compound, symmetry, case, functional, remark, result, experiment
SrAgO2, P4/mmm, "neutral H interstitial, 32-atom cell", DFT (PBEsol), -, density of states within about 0.4 eV of the Fermi level 0.124 states/eV per atom, -
TiTaCo₂Al₄, P4mm, "neutral Ti-on-Ta antisite defect (TiTa), 32-atom cell, from the pure elements", MACE-MPA-0 (machine-learned potential), -, defect formation energy -0.45 eV, -
IrPtGe₄, I4₁/amd, -, HSE06 hybrid DFT, -, calculated band gap 0.00 eV, -
ScNi₂Ge₂(1 0 0), I4/mmm, 7.7 Å film, vdW-DF-C09, -, work function 4.24 eV, -
IrCo2, P-6m2, "(11-20) surface, 3.9 Å film", SevenNet-l3i5 (machine-learned potential), not the ground state, surface energy 2.72 J/m², -
HfSnO4, Pmmm, "La substituting for Hf (site 2 of 2), 1 in 4", DFT (PBEsol), -, substitution energy 4.06 eV, -
HfTaNb₂S₈, -, "N-on-S substitution (NS) (next to 2 Nb and 1 Ta) in a sheet, 1 in 24", rMS-RPBEl, doubtful, work function 5.28 eV, -
MgAu₄Zn₂Al, R3̄m, -, PET-OMat-S (machine-learned potential), -, volume 16.7 Å³ per atom, -
ZrWO₄, I4₁/amd, "Nb-on-Zr substitution (NbZr), 1 in 4", r2SCAN meta-GGA, -, density of states within about 0.4 eV of the Fermi level 0.802 states/eV per atom, -
Sc₄GeSe₃, I4/mmm, "neutral Se vacancy defect (VSe) (site 2 of 2), 32-atom cell, from the pure elements", r2SCAN meta-GGA, -, defect formation energy 4.37 eV, -
AgIn₂SbTe₂(1 0 0), Cmc2₁, 13.7 Å film, DFT (PBEsol), -, calculated band gap 0.34 eV, -
K₂LaReN₄(1 0 0), I4̄, 15.2 Å film, HSE06 hybrid DFT, -, calculated smallest direct gap 2.597 eV, -
ilmenite CdSnO3, R-3, "Te substituting for Sn, 1 in 8", DD-r²SCANH, -, calculated widest gap near the Fermi level 2.356 eV; calculated gap between filled and empty levels 2.356 eV, "undoped CdSnO3 (ilmenite, R-3): band gap = 3.07 eV"
zinc sulphide (ZnS), P3m1, "vanadium-on-Zn substitution (site 3 of 8), 1 in 24", DFT (PBEsol), -, net spin moment of the cell 3 μB; largest spin moment on one atom 2.229 μB, -
HfVO₄(0 1 0), P2/c, 15.3 Å film, r2SCAN meta-GGA, -, largest spin moment on one atom 0.877 μB, -
Y₈P₃S₄, C2/m, "neutral interstitial H (Hᵢ), 30-atom cell, from the pure elements", r2SCAN meta-GGA, -, defect formation energy -0.45 eV, -
Mo₃Co, Pm3̄n, -, DFT (PBEsol), -, lattice constant a 4.830 Å, -
Nb5Sn, Cmmm, "(100) surface, 6.9 Å film", HSE03, -, work function 4.68 eV, -
zircon-type ScVO4, I41/amd, "(110) surface, 4.8 Å film", vdW-DF3-opt2, -, calculated band gap 2.87 eV, "bulk ScVO4 (I41/amd): optical gap = 3.49 eV (77 K, lowest band of the luminescence excitation spectrum)"
SrNiCu₂Ga₄, R3̄m, "Zn-on-Ni substitution (ZnNi), 1 in 4", r2SCAN meta-GGA, -, density of states within about 0.4 eV of the Fermi level 0.314 states/eV per atom, -
Ti₃Co₂Cu(1 1 0), P4/mmm, 4.2 Å film, DFT-LDA, -, net moment 0.00 μB per atom, -
Ti₂PdCu₂Zn₂(101̄1), R3̄m, 3.6 Å film, DFT (PBEsol), -, mean distance to the nearest neighbour 2.473 Å; distance between the film's outermost nuclei 2.951 Å; shortest distance between two atoms 2.427 Å, -
Pt₅CuP, P4/mmm, "neutral interstitial N (Nᵢ), 28-atom cell, from the pure elements", r2SCAN meta-GGA, -, defect formation energy 2.10 eV, -
Ag₅In₂Sn₂(0 1 0), P1̄, 10.2 Å film, r2SCAN meta-GGA, doubtful, density of states within about 0.2 eV of the Fermi level 0.266 states/eV per atom, -